Within LDA, Sc5P4S (I4/mmm) (at 9 GPa) is found to have a mean density of states in a window of roughly ±0.2 eV centred on E<sub>F</sub> of 0.199 states/eV per atom.

Within LDA, BGaNa<sub>2</sub>O<sub>4</sub> (I-4, #82) is found to have a hole effective mass (harmonic mean over directions) of 2.809 mₑ.

Within r2SCAN, Cr<sub>4</sub>Mo<sub>2</sub>Nb (R-3m, #166) (same cell size and shape as VCr<sub>4</sub>Mo<sub>2</sub>) is found to have a computed band gap of 0.00 eV.

Within PET-OMAD-S (machine-learned potential), Ag<sub>4</sub>Lu (I4/m, #87) is found to have a bulk elastic modulus of 88 GPa.

Within MN15-L, Br<sub>3</sub>RbTi (P6<sub>3</sub>/mmc, #194) is found to have a net magnetization of 0.40 Bohr magnetons per atom.

Within AM05, Cu3CoPtNi (P4mm) is found to have a net magnetization of 0.35 Bohr magnetons per atom.

AlCoCuRu (P4mm, #99) (under +4.5% shear between [001] and [110]) was studied in HSE12s, where its computed band gap equals 0.00 eV.

Mo<sub>2</sub>Nb<sub>3</sub>W<sub>2</sub> (R-3m, #166) was studied in BEEF-vdW, where its computed band gap equals 0.00 eV.

Within HSE06, CrTiF5 (Immm) (remark: doubtful: it includes the strain energy of another functional's geometry) is found to have a formation energy per atom of -3.25 eV atom⁻¹.

HfPbPd (F-43m, #216) was studied in PBEsol (remark: without LO-TO splitting), where its ω<sub>max</sub>(Γ) equals 178 cm^-1.

Within r2SCAN, AsHNaSc (P6<sub>3</sub>mc, #186) (same cell size and shape as NaAlAsH) is found to have a bulk elastic modulus of 50 GPa.

Within r²SCAN+D3(BJ), Al<sub>2</sub>Cd<sub>2</sub>Se<sub>3</sub>Te<sub>2</sub> (P-3m1, #164) (biaxially strained by +1.5% in the (0001) plane) is found to have an E<sub>strained</sub> − E<sub>unstrained</sub> of 3.580 meV/atom and an average in-plane normal stress (+ tensile, − compressive) of 1.479 GPa.

Within r²SCAN0, AlBGa<sub>4</sub>P<sub>6</sub> (P3m1, #156) is found to have a computed band gap of 2.42 eV.

Within HSE06+D3, C<sub>9</sub>H<sub>9</sub>NO<sub>2</sub> (P-1, #2) (biaxially strained by +1.2% in the (001) plane) is found to have a lattice parameter a of 7.384 Å, a cell parameter along the b axis of 8.220 Å, a cell parameter along the c axis of 8.216 Å, a mass density of 1.413 g/cc, an average nearest-neighbor distance ⟨d<sub>NN</sub>⟩ of 1.132 Å and a shortest N–neighbor distance in the first coordination shell of 1.010 Å.

Within PET-OMAD-S (machine-learned potential), Ca<sub>2</sub>P<sub>4</sub>SiSn (I-4, #82) is found to have a C<sub>11</sub> of 127.2 GPa, a C<sub>12</sub> of 53.31 GPa, a C<sub>13</sub> of 37.88 GPa, a C<sub>33</sub> of 33.34 GPa and a C<sub>44</sub> of 16.50 GPa.

Within PBEsol, Co<sub>3</sub>Cu<sub>5</sub>Pt<sub>4</sub> (P3m1, #156) is found to have an atomic volume of 12.7 Å3/atom.

vacancy-ordered double perovskite Br<sub>6</sub>Cs<sub>2</sub>Te (Fm-3m, #225) was studied in r2SCAN, where its atomic volume equals 37.6 Å3/atom. As measured, it has a volume of 35.85 Å³/atom (diffraction).

Pb<sub>4</sub>Se<sub>2</sub>SnTe<sub>3</sub> (R-3m, #166) (biaxially strained by +0.75% in the (0001) plane) was studied in GW (G0W0@r²SCAN), where its computed direct gap E<sub>g</sub>,dir equals 0.696 eV.

Within HSE06, AuSbAs (P213) (at 4 GPa) is found to have a mean density of states in a window of roughly ±0.4 eV centred on E<sub>F</sub> of 0.328 states/eV per atom.

Within LDA, MgZnGeSiAs4 (I-4) (+2.4% uniaxial strain along [110]) is found to have a computed direct gap E<sub>g</sub>,dir of 0.635 eV.

Within PBEsol, AlPbY<sub>4</sub>Zn<sub>4</sub> (P4/m, #83) (-2.4% (100) biaxial strain, out-of-plane dimension fixed) is found to have a mean density of states in a window of roughly ±0.2 eV centred on E<sub>F</sub> of 0.677 states/eV per atom, an E<sub>strained</sub> − E<sub>unstrained</sub> of 14.25 meV/atom and an average in-plane normal stress (+ tensile, − compressive) of -4.583 GPa.

Within LAK, Sr2CdZnO2S2 (P3m1) is found to have a formation energy per atom of -2.06 eV atom⁻¹.

CaPtSi<sub>3</sub> (Cmmm, #65) was studied in PET-OMat-S (machine-learned potential), where its atomic volume equals 18.7 Å3/atom.

Within LDA, Cu<sub>3</sub>Sn<sub>4</sub> (P-3m1, #164) is found to have a computed band gap of 0.00 eV.

NbPt2Co (P4/mmm) was studied in SevenNet-0 (machine-learned potential), where its polycrystalline shear modulus in the Voigt-Reuss-Hill approximation equals 69.23 GPa, its Hill Young's modulus E<sub>H</sub> equals 190.3 GPa, its C<sub>11</sub> equals 301.5 GPa, its C<sub>12</sub> equals 197.1 GPa, its C<sub>13</sub> equals 231.4 GPa and its C<sub>33</sub> equals 394.8 GPa.

MoSn<sub>3</sub>Te<sub>8</sub> (P3m1, #156) was studied in HSE12 (remark: doubtful), where its net magnetization equals 0.18 Bohr magnetons per atom.

AlLuSe<sub>4</sub>Zn (I-4, #82) (at a pressure of 4 GPa) was studied in HSE06, where its computed band gap equals 2.59 eV.

CoNi<sub>6</sub>Si<sub>7</sub> (P4/mmm, #123) was studied in HSE06, where its mean density of states in a window of roughly ±0.4 eV centred on E<sub>F</sub> equals 0.224 states/eV per atom.

Within rev-vdW-DF2, AsBGa<sub>4</sub>N<sub>4</sub> (R3m, #160) is found to have a mean density of states in a window of roughly ±0.2 eV centred on E<sub>F</sub> of 0.117 states/eV per atom.

Ag<sub>4</sub>MgS<sub>8</sub>Si<sub>2</sub>Zn (Amm2, #38) was studied in HSE06 (remark: doubtful: it includes the strain energy of another functional's geometry), where its formation energy per atom equals -0.66 eV atom⁻¹.

Cu<sub>4</sub>ScTi (P4/mmm, #123) was studied in PET-OMat-S (machine-learned potential), where its C<sub>44</sub> equals 66.61 GPa and its ν<sub>H</sub> equals 0.321.

AgCuIn<sub>4</sub>Ni<sub>6</sub> (I4/mmm, #139) was studied in PET-OMat-S (machine-learned potential), where its bulk elastic modulus equals 126 GPa.